PBEsol predicts that brookite titanium(IV) oxide (space group Pbca, #61) (+0.75% (001) biaxial strain) has a volume of 10.8 Å³ per atom. Experiment gives unstrained TiO2 (Pbca) a volume of 10.72 Å³/atom (diffraction).